Computed values

Pb₄S₂SeTe [#121] | vdW-DF3-opt2 | average volume per atom: 39.2 A^3/atom
Ni-Au compound NiAu [#166] | GGA-PBEsol | average volume per atom: 14.0 A^3/atom
gallia (Ga₂O₃) [#148] | r²SCAN | average volume per atom: 10.1 A^3/atom; vs experimental value: Ga2O3 (C2/m): volume 10.44 Å³/atom (273 K, diffraction)
GaAl₅N₆ (gallium aluminum nitride) [#156], uniaxially strained by -3% along [0001] | PET-OMat-S (machine-learned potential) | average volume per atom: 10.6 A^3/atom